| formula | symmetry | case | expt. | theory | remark | result |
|---|---|---|---|---|---|---|
| Pb<sub>2</sub>FeNbO<sub>6</sub> | P4/mmm | -0.5% (100) biaxial strain | unstrained PbFe0.5Nb0.5O3 (alloy, rhombohedral perovskite, R3): ordered moment 0.8 μB (polycrystal, for Fe, 77 K, neutron diffraction) | DFT (PBE) | - | N(E) within ~0.2 eV of E<sub>F</sub> 0.276 states/eV per atom; DOS spin polarization near E<sub>F</sub> -46.48 %; max. atomic spin moment m<sub>s</sub> 3.442 μ_B; strain-induced change in total energy 0.649 meV atom⁻¹; ⟨σ<sub>∥</sub>⟩ (tension positive) -1.247 GPa |
| In5Bi3 | I4/mcm | at 1 GPa | In5Bi3 (I4/mcm) at ambient pressure: a = 8.544, c = 12.68 Å (X-ray powder diffraction) | DFT (r2SCAN) | - | cell parameter a 8.362 Å; lattice parameter c 12.96 Å; calculated density 8.806 g/cm³; ⟨d<sub>NN</sub>⟩ 3.186 Å; d<sub>min</sub>(In–first shell) 3.159 Å; distance from indium to the furthest atom in its first coordination sphere 3.862 Å |
| Ta3CN2 | Amm2 | +2.4% uniaxial strain along [100], other dimensions held | - | DFT (PBEsol) | - | strain-induced change in total energy 13.46 meV atom⁻¹; uniaxial normal stress (compression negative) 15.49 GPa |
| ordered InSb<sub>0.75</sub>P<sub>0.25</sub> | P-43m | - | - | DFT (PBEsol) | without LO-TO splitting | highest optical phonon frequency at Γ 278 cm⁻¹ |
| GaSb | Cmcm | - | - | DFT (PBEsol) | - | mean atomic volume 22.8 Å³ per atom |
| BaSnTi2O6 | Amm2 | - | - | DFT (PBE) | doubtful: it includes the strain energy of another functional's geometry | heat of formation -2.66 eV atom⁻¹ |
| SnSi<sub>11</sub> | C2 | - | - | HSE06@PBE | - | calculated bandgap energy 1.07 eV |
| MgAs<sub>2</sub>O<sub>6</sub> | P4<sub>2</sub>/mnm | - | - | DFT (PBEsol) | - | m<sub>e</sub>* 0.27 mₑ |
| Ni4TiSiO8 | F-43m | - | - | DFT (PBEsol) | - | mean atomic volume 9.7 Å³ per atom |
| Cr3Ni2Ge | I-42d | - | - | DFT (PBE) | - | net magnetic moment μ 0.00 μ_B/atom |
| ordered MoSSe<sub>0.25</sub>Te<sub>0.75</sub> | Cm | +0.8% (100) biaxial strain | - | PBE+D3(BJ) | - | cell parameter a 26.37 Å; b-axis length 3.315 Å; lattice parameter c 5.725 Å; calculated density 6.615 g/cm³; ⟨d<sub>NN</sub>⟩ 2.496 Å; d<sub>min</sub>(Te–first shell) 2.690 Å |
| Y<sub>3</sub>Sc<sub>2</sub>BN<sub>6</sub> | P3m1 | - | - | DFT (r2SCAN) | - | mean atomic volume 12.0 Å³ per atom |
| ordered Mo<sub>0.5</sub>W<sub>0.5</sub>AlN<sub>2</sub> | P3m1 | - | - | DFT (PBE) | - | N(E) within ~0.4 eV of E<sub>F</sub> 0.584 states/eV per atom |
| YAuO<sub>3</sub> | R32 | - | - | hybrid DFT (HSE06) | - | calculated bandgap energy 0.00 eV |
| EuAu<sub>2</sub>Al<sub>2</sub> | P4/nmm | - | - | PBE+U | - | mean atomic volume 21.3 Å³ per atom |
| InSbTeSe | Ima2 | - | - | DFT (r2SCAN) | - | N(E) within ~0.2 eV of E<sub>F</sub> 0.314 states/eV per atom |
| ordered Ga<sub>1.5</sub>Al<sub>0.5</sub>O<sub>3</sub> | R32 | - | - | DFT (LDA) | doubtful: it includes the strain energy of another functional's geometry | heat of formation -2.43 eV atom⁻¹ |
| BaPbSn<sub>2</sub>O<sub>6</sub> | P4/mmm | -0.5% [001] uniaxial strain | - | WC | - | m<sub>e</sub>* 0.20 mₑ |
| NiSBr | Pmmn | - | - | r²SCAN+rVV10 | doubtful: it includes the strain energy of another functional's geometry | heat of formation -0.56 eV atom⁻¹ |
| Gd<sub>2</sub>Co<sub>3</sub>Sn<sub>5</sub> | Ibam | - | - | PBE+U | - | heat of formation -0.34 eV atom⁻¹ |
| ordered W<sub>0.5</sub>Mo<sub>0.5</sub>Se<sub>2</sub> | P-6m2 | - | - | PBE+D3(BJ) | without LO-TO splitting | highest optical phonon frequency at Γ 349 cm⁻¹ |
| rhombohedral lanthanum aluminate | R-3c | pressure: 9 GPa | - | DFT (PBE) | doubtful: it includes the strain energy of another functional's geometry | enthalpy relative to the Pm-3m phase -1.53 meV atom⁻¹ |
| ordered GeS<sub>0.125</sub>Se<sub>0.5</sub>Te<sub>0.375</sub> | Pm | +3% [010] uniaxial strain | - | DFT (r2SCAN) | - | m<sub>h</sub>* (harmonic average over directions) 0.274 mₑ |
| CoNiCu | Imm2 | - | - | DFT (PBE) | - | calculated bandgap energy 0.00 eV |
| Zr3S4 | Cmmm | -3% biaxial strain in the (100) plane | - | PET-OMat-S (machine-learned potential) | - | mean atomic volume 19.0 Å³ per atom |
| ordered InP<sub>0.5</sub>As<sub>0.5</sub> | I-42d | - | - | TASK | - | calculated bandgap energy 1.24 eV |
| Pb3SnTi2O9 | Cm | +0.5% uniaxial strain along [010] | - | LDA+U | doubtful: the cell may not be fully relaxed | m<sub>e</sub>* 1.34 mₑ |
| delafossite copper aluminum oxide | R-3m | -2.4% (0001) biaxial strain | unstrained CuAlO2 (R-3m): volume 10.04 Å³/atom (diffraction) | DFT (PBE) | - | mean atomic volume 9.8 Å³ per atom |
| SrLa<sub>2</sub>P<sub>2</sub>Cl<sub>2</sub> | Cc | +0.5% (001) biaxial strain | - | DFT (PBEsol) | - | distance from chlorine to the furthest atom in its first coordination sphere 3.778 Å; relative change in the (001) interplanar spacing -0.390 % |
| ordered Cd<sub>0.5</sub>Hg<sub>0.5</sub>S | P3m1 | - | - | DFT (PBEsol) | doubtful: the gap is so narrow that the bands may be crossed or inverted | calculated bandgap energy 0.12 eV |
| ordered InSe<sub>0.75</sub>S<sub>0.25</sub> | P3m1 | - | - | rev-vdW-DF2 | - | mean atomic volume 29.1 Å³ per atom |
| Ti<sub>8</sub>C<sub>5</sub> | R-3m | pressure: 8 GPa | - | DFT (PBE) | - | calculated bandgap energy 0.00 eV |